Computed values

- Pb4SnTe5 in I4/mmm: DFT-PBEsol reciprocal of the direction-averaged inverse hole effective mass 0.102 m0, arithmetic mean of the Voigt and Reuss shear moduli 28.01 GPa, Young's modulus (Voigt–Reuss–Hill average) 69.61 GPa, elastic stiffness coefficient c11 81.09 GPa, elastic stiffness coefficient c12 50.45 GPa
- TiPdGe in F-43m: hybrid DFT (HSE06) calculated VBM–CBM gap 1.00 eV
- w-AlN, shear strain of +4.5% between the [1-100] and [11-20] directions: r²SCANh calculated VBM–CBM gap 5.63 eV [experiment: unstrained AlN (wurtzite, P63mc): band gap = 6.1 eV (single crystal, 1.7 K, optical reflectance plus estimated exciton binding energy)]
- InGa4Al3N8 in R3m: DFT-PBEsol isotropic aggregate V_S 4.297 km s⁻¹, Debye temperature from elastic constants 630.8 K